Formula & Symmetry & Theory & Result & lab value \\
\hline
FeSnF5 & P21 & PBE & formation energy from the elements -2.2 eV atom⁻¹ & - \\
iron rhenium oxide FeReO$_{4}$ & I4$_{1}$md & r2SCAN+U & maximum magnetic moment on an individual atom 3.90 μ_B; μ$_{0M}$ 0.54 T; abs((N_↑ − N_↓)/(N_↑ + N_↓)) at E$_{F}$ 100 %; energy by which FM order is favored over the best competing order 42 meV per magnetic atom & - \\
Heusler SnMnNi$_{2}$ & - & PBE & total magnetic moment per atom 1.0 μB per atom & saturation moment per atom = 1.02 μB \\
LaTlOS$_{2}$ & P4/nmm & r2SCANh & V/N 22 A^3/atom & - \\
lithium technetium bromide Li$_{2}$TcBr$_{6}$ & C2/m & r2SCAN+rVV10 & volumetric mass density 4.24 g/cm^3; ΔE vs. competing phases 25 meV per atom; crystal binding energy relative to isolated atoms 3.15 eV atom⁻¹ & - \\
SnPbSeS & P2$_{1}$/m & r2SCAN+rVV10 & total magnetic moment per atom 0.0 μB per atom & - \\
rubidium lithium fluoride RbLiF$_{2}$ & I-42d & r2SCAN+rVV10 & V/N 15 A^3/atom & RbLiF2 (C2/c): volume = 15.92 Å³/atom (diffraction) \\
cesium cobalt oxide Cs$_{3}$Co$_{4}$O$_{8}$ & P-4 & r2SCAN+U & computed direct band gap 1.51 eV & - \\
lithium nickel oxide Li$_{3}$Ni$_{4}$O$_{7}$ & R3 & r2SCAN+U+rVV10 & V/N 8 A^3/atom & - \\
WSF$_{4}$ & Pca2$_{1}$ & r2SCAN+U+rVV10 & total magnetic moment per atom 0.0 μB per atom & - \\
titanium cobalt silicide TiCo$_{5}$Si$_{2}$ & P4/mmm & r2SCAN & maximum magnetic moment on an individual atom 1.90 μ_B; μ$_{0M}$ 0.83 T; abs((N_↑ − N_↓)/(N_↑ + N_↓)) at E$_{F}$ 13 %; energy by which FM order is favored over the best competing order 7 meV per magnetic atom & - \\
rubidium cadmium indium oxide Rb$_{2}$Cd$_{5}$In$_{3}$O$_{10}$ & Pm & r2SCAN & V/N 14 A^3/atom & - \\
LaRhIn$_{2}$ intermetallic & Cmcm & PBE & volumetric mass density 8.28 g/cm^3; ΔE vs. competing phases -41 meV per atom; crystal binding energy relative to isolated atoms 4.30 eV atom⁻¹; density of states at the Fermi level 0.47 per eV per atom & - \\
RbW3O8 & P-3m1 & r2SCAN & volumetric mass density 5.84 g/cm^3; ΔE vs. competing phases 153 meV per atom; crystal binding energy relative to isolated atoms 6.10 eV atom⁻¹ & - \\
cadmium sulfite & Pnma, #62 & r2SCAN & total magnetic moment per atom 0.0 μB per atom & - \\
tantalum rhodium silicide Ta$_{3}$Rh$_{2}$Si$_{3}$ & Cmcm & PBE & volumetric mass density 11.47 g/cm^3; ΔE vs. competing phases 57 meV per atom; crystal binding energy relative to isolated atoms 6.90 eV atom⁻¹; density of states at the Fermi level 0.57 per eV per atom & - \\
sodium chromium molybdenum sulfide Na$_{2}$CrMoS$_{4}$ & P2/c & r2SCAN & maximum magnetic moment on an individual atom 2.75 μ_B; μ$_{0M}$ 0.00 T; energy by which FM order is favored over the best competing order -176 meV per magnetic atom & - \\
potassium hafnium rhenium oxide KHfReO$_{6}$ & Ima2 & r2SCAN & V/N 17 A^3/atom & - \\
strontium manganese copper germanide SrMnCuGe$_{2}$ & P4$_{2}$/mmc & r2SCAN & volumetric mass density 6.01 g/cm^3; crystal binding energy relative to isolated atoms 3.79 eV atom⁻¹; density of states at the Fermi level 0.208 per eV per atom & - \\
Pd$_{4}$Au$_{3}$Hg intermetallic & Im-3m & PBE & occupied Au d-band center -3.42 eV & - \\
CaMgPd intermetallic & Pnma & r2SCAN & total magnetic moment per atom 0.0 μB per atom & - \\
lithium vanadium tungsten oxide Li$_{2}$V$_{3}$WO$_{8}$ & C2/m & r2SCAN+U & formation energy from the elements -2.4 eV atom⁻¹ & - \\
NiPd4In5 & P4/mmm & r2SCAN & formation energy from the elements -0.5 eV atom⁻¹ & - \\
Si & P4$_{2}$/ncm & LAK & volumetric mass density 2.22 g/cm^3; ΔE vs. competing phases 62 meV per atom & Si (phase not stated): density = 2.33 g/cm³ (77 K) \\